DFT results

Crystal  Symmetry  Case  Theory  Remark  Highest zone-center phonon frequency [cm-1]  experiment
ZrTaAl2  P4/mmm  -  PBEsol  without LO-TO splitting  312  -
NaMgAs  #129  +1% (001) biaxial strain  PBEsol  without LO-TO splitting  305  -
ZnPt  #187  -  PBEsol  without LO-TO splitting  238  -
gamma-Mg2SiO4  -  pressurized to 5 GPa  PBEsol  without LO-TO splitting  834  Mg2SiO4 (Fd-3m) at ambient pressure: highest zone-centre phonon 834 cm⁻¹ (Raman)
Al2PSb  #156  -4.5% (0001) biaxial strain  PBEsol  without LO-TO splitting  424  -
CdSb2O6  #162  -  PBEsol  without LO-TO splitting  645  -
ZrTaCN  #123  -  LDA  without LO-TO splitting  631  -
AlTaCN  #156  -  PET-MAD-S 1.6 (machine-learned potential)  without LO-TO splitting  772  -
TiMoCo6  #187  -  PBEsol  without LO-TO splitting  316  -
dolomite CaMgC2O6  -  pressurized to 6 GPa  PBEsol  without LO-TO splitting  1473  CaMgC2O6 (R-3) at ambient pressure: highest zone-centre phonon 1441 cm⁻¹ (295 K, Raman)
rhombohedral NaN3  -  pressurized to 9 GPa  PBEsol  without LO-TO splitting  2357  -
KI  Fm-3m  -  r2SCAN+rVV10  without LO-TO splitting  110  KI (Fm-3m): highest zone-centre phonon 101 cm⁻¹ (film, far-infrared transmission)